## α′-Ga2S3 in Cc
PW91 results
calculated minimum direct band gap: 1.724 eV
measured: band gap = 3.2 eV

## rhombohedral InTe in R3m
PBEsol+D3(BJ) results
remark: doubtful: the gap is so narrow that the bands may be crossed or inverted
calculated minimum direct band gap: 0.130 eV
measured: InTe (tetragonal TlSe-type, I4/mcm): band gap = 0.4 eV (77 K, scanning tunnelling spectroscopy)

## trigonal ordered ZnS0.5Se0.5 in P3m1, +2% biaxial strain in the (11-20) plane
HSE06@PBE results
calculated minimum direct band gap: 2.214 eV

## monoclinic ordered GeS0.125Se0.875 in Pm, +3.6% shear strain between [010] and [100]
PBE0@PBE results
calculated minimum direct band gap: 1.832 eV

## rhombohedral ordered In0.5Ga0.5AlSe3 in R3, +2% uniaxial strain along [11-20]
GW (G0W0@PBEsol) results
remark: doubtful: the step to a band edge, which was taken from another method's bands, may not hold here
calculated minimum direct band gap: 0.899 eV

## monoclinic AsTaBr8 in P2/m
HSE06@PBE results
calculated minimum direct band gap: 1.340 eV

## monoclinic ZrO2 in P21/c, -2% uniaxial strain along [001]
DFT-LDA results
calculated minimum direct band gap: 3.806 eV
measured: unstrained ZrO2 (monoclinic, P21/c): smallest direct gap = 5.3 eV (electron energy loss spectroscopy)

## orthorhombic AlB3N4 in Imm2, at 8 GPa
HSE06@PBE results
calculated minimum direct band gap: 3.602 eV